First-principles data

compound & space group & case & functional & remark & maximum zone-center phonon frequency (no LO-TO splitting) [cm-1] & lab value \\
\hline
SiH8 & I-4m2 & at 0.5 GPa & rev-vdW-DF2 & without LO-TO splitting & 4282 & - \\
GaRhLi$_2$ & F$\bar{4}$3m & (001) biaxial strain, ε = +1.2% & N12 & doubtful: the differences between the cells may be largely numerical noise or rounding; without LO-TO splitting & 480 & - \\
CuHfSi & P6$_3$/mmc & - & PET-OMat-S (machine-learned potential) & without LO-TO splitting & 397 & - \\
strontium hexaboride & Pm$\bar{3}$m & ε_[110] = -2.25%, uniaxial & GGA-PBEsol & without LO-TO splitting & 1242 & - \\
CdPt$_5$Si & P4/mmm & - & SG4 & without LO-TO splitting & 380 & - \\
Bi$_2$AgCuO$_4$ & P1 & - & MACE-MPA-0 (machine-learned potential) & without LO-TO splitting & 505 & - \\
In$_2$Ca$_3$O$_6$ & I4/mmm & - & GGA-PBEsol & without LO-TO splitting & 679 & - \\
SiZr$_3$O$_8$ & P$\bar{4}$m2 & - & GGA-PBEsol & without LO-TO splitting & 713 & - \\
Pb$_4$CdS$_5$ & I4/mmm & - & MACE-MPA-0 (machine-learned potential) & without LO-TO splitting & 293 & - \\
Rb4KI5 & Immm & - & PET-OMat-S+D3(BJ) (machine-learned potential) & without LO-TO splitting & 112 & - \\
Au$_2$Cu$_2$AgCo$_3$ & R3m & - & EAM (force field) & without LO-TO splitting & 223 & - \\
CrPb4S2Te3 & I4mm & - & PET-OMat-S (machine-learned potential) & without LO-TO splitting & 211 & - \\
AlInO$_3$ & R3c & - & r²SCAN & without LO-TO splitting & 698 & - \\
Cu$_2$Ru$_2$Co$_3$ & C2/m & - & MACE-MPA-0 (machine-learned potential) & without LO-TO splitting & 242 & - \\
C$_{12}$H$_{10}$N$_2$Te$_2$ & P1 & - & rVV10 & doubtful: the cell isn't fully relaxed; without LO-TO splitting & 3033 & - \\
AlSc$_3$YN$_5$ & Imm2 & - & MACE-MPA-0 (machine-learned potential) & without LO-TO splitting & 663 & - \\
hafnium germanate & I$\bar{4}$m2 & - & SevenNet-l3i5+D3(BJ) (machine-learned potential) & without LO-TO splitting & 716 & - \\
Zn$_6$Te$_5$S & I222 & - & Stillinger-Weber (force field) & doubtful: it relaxed to a cell whose proportions differ from the given one's by over 8%; without LO-TO splitting & 383 & - \\
bromoform (CHBr3) & P63 & at 1.5 GPa & DFT-LDA & without LO-TO splitting & 3123 & - \\
NiPtHf$_2$Ge$_2$ & R3m & - & MACE-MPA-0 (machine-learned potential) & without LO-TO splitting & 224 & - \\
AgNiCo$_2$ & P2$_1$/m & - & EAM (force field) & without LO-TO splitting & 274 & - \\
Sb2O3 & Pccn & - & GGA-PBEsol & without LO-TO splitting & 660 & highest zone-centre phonon = 683 cm⁻¹ (by Raman scattering) \\
Ru$_7$Ti & Fm$\bar{3}$m & - & PET-OMat-S (machine-learned potential) & without LO-TO splitting & 218 & - \\
AlIn$_3$N$_2$Sb$_2$ & Pmm2 & - & PET-OMAD-S (machine-learned potential) & without LO-TO splitting & 722 & - \\
Cu$_3$MoTe$_4$ & P$\bar{4}$3m & - & HSE & without LO-TO splitting & 251 & - \\
C$_{12}$H$_{16}$NiO$_2$S$_8$ & P$\bar{1}$ & at 2 gigapascals & rVV10 & without LO-TO splitting & 3055 & - \\
Mg2CdZn2Se5 & I-4m2 & - & PET-OMat-S (machine-learned potential) & without LO-TO splitting & 321 & - \\
CH$_6$F$_6$N$_3$As & R$\bar{3}$m & at 3 gigapascals & rVV10 & without LO-TO splitting & 3588 & - \\
VZr$_4$C$_4$ & I4/m & - & GGA-PBEsol & without LO-TO splitting & 684 & - \\
Ga$_2$CdSc$_2$ & P4/mbm & - & GGA-PBEsol & without LO-TO splitting & 266 & - \\
ZnCu$_2$Ti & P4/mmm & - & HSE & without LO-TO splitting & 244 & - \\
MgSrSb & I4/mmm & - & MACE-MPA-0 (machine-learned potential) & without LO-TO splitting & 193 & - \\